Computed values

Sr₄Ti₄O₁₁ (No. 25) | PBEsol+DMFT | largest paramagnetic-state d-shell local moment at long times 0.183 Bohr magnetons | largest instantaneous d-shell moment m_inst 1.273 Bohr magnetons
IrSn (No. 164), Li substituting for Ir, 1 out of 18 | PET-OMAD-S (machine-learned potential) | energy of substitution -0.32 eV
KVCl6 (F-43m), neutral K vacancy, 32-atom cell | DFT-r2SCAN | maximum site-projected spin moment 0.051 Bohr magnetons
Ni₄In₂Sn₅Bi (No. 111) | r2SCAN+rVV10 | electronic density of states near the Fermi level (within about 0.4 eV) 0.399 states/eV per atom | enthalpy of mixing ΔH_mix from the P42/mcm end members Ni₂InSn₃ and Ni₂InBi₃ 23.87 meV per atom
W₃Mo₂Ni(110) slab (No. 38), 7.8-Å-thick slab | DFT-r2SCAN | E_surf 3.17 J/m²
TaV₃Mo₄ (No. 47), Ti substituting for vanadium (site 1 of 2), 1 out of 12 | DFT-PBEsol | energy of substitution 0.22 eV
Mg₁₅Sc (No. 187), neutral H interstitial, 48-atom simulation cell | DFT-HSE06 | electronic density of states near the Fermi level (within about 0.4 eV) 0.395 states/eV per atom
HfZr₂Ti₄N₇ (No. 160), B substituting for N (site 7 of 7), 14.3% B doping | r2SCAN+SOC | electronic density of states near the Fermi level (within about 0.4 eV) 0.358 states/eV per atom
InSbS₃Se (No. 1) | DFT-HSE06 | a-axis length 6.034 angstrom | b-axis lattice constant 6.147 angstrom | unit-cell parameter c 6.543 angstrom | ρ 3.705 g/cm3 | mean nearest-neighbour (NN) spacing 2.390 angstrom | Sb–neighbour distance averaged over the 4 closest atoms 2.379 angstrom
EuNiSi2 (Cmcm), (001) surface, 4.0 Å film | DFT-PBEsol (remark: not the ground state) | net magnetic moment μ 1.79 μB/atom
Mo₃Ag (No. 65), neutral missing Ag atom, 36-atom cell, Mo-rich growth conditions | SOGGA (remark: doubtful: it includes the strain energy of another functional's geometry) | formation energy 2.63 eV
MgRuAs (No. 62), Al substituting for As, 1 out of 8 | DFT-HSE06 | electronic density of states near the Fermi level (within about 0.4 eV) 0.352 states/eV per atom
Bi₃SbSe₃Te₃ (No. 8), neutral F interstitial, 30-site supercell, all Δμ = 0 relative to the elemental phases | r2SCAN+D3(BJ) | formation energy -2.07 eV
Lu2Si2O7 (P21/c), (010) surface, 15.9 Å film | HISS | computed smallest direct gap 6.596 eV; vs expt.: bulk Lu2Si2O7 (C2/m): optical gap = 7.15 eV (10 K, exciton peak in synchrotron VUV luminescence excitation)
Ba₃Ru₂ZnO₉ (No. 164), Rh substituting for Ru, 1 out of 4 | DFT-r2SCAN | electronic density of states near the Fermi level (within about 0.4 eV) 0.625 states/eV per atom
1T-platinum(IV) sulfide, Co substituting for Pt, 16.7% Co doping | rVV10 (remark: doubtful) | total magnetic moment per cell 0.141 Bohr magnetons | maximum site-projected spin moment 0.037 Bohr magnetons
Hf2WSi2 (P4/mbm) | DFT-r2SCAN | a-axis length 6.643 angstrom | unit-cell parameter c 3.740 angstrom | ρ 12.01 g/cm3 | mean nearest-neighbour (NN) spacing 2.539 angstrom | W–neighbour distance averaged over the 4 closest atoms 2.614 angstrom
Zr3AlN (Cmcm), Ti substituting for Zr (14-fold site), 1 in 18 | optB88-vdW (remark: doubtful: it includes the strain energy of another functional's geometry) | energy of substitution 0.38 eV
BeZn3S2Se2 (R3m), (11-20) surface, 3.8 Å film | SG4 | VBM depth below vacuum 6.04 eV
ordered Cs₀.₅Li₀.₅I(001) slab (No. 129), 10.5-Å-thick slab | DFT-r2SCAN | EA 1.35 eV
Ba2Au4AgZn3 (C222), In substituting for Zn (4-fold site), 1 in 9 | SOGGA | electronic density of states near the Fermi level (within about 0.4 eV) 0.434 states/eV per atom
LaAl2SnSi (Cmcm) | DFT-r2SCAN | formation energy from the elements -0.29 eV per atom
CsAsH(010) slab (No. 12), 11.3-Å-thick slab | HSEsol | EA 1.46 eV
Ba₃CaNi (No. 166), Cu substituting for Ni, 1 out of 7 | DFT-PBEsol | electronic density of states near the Fermi level (within about 0.4 eV) 0.919 states/eV per atom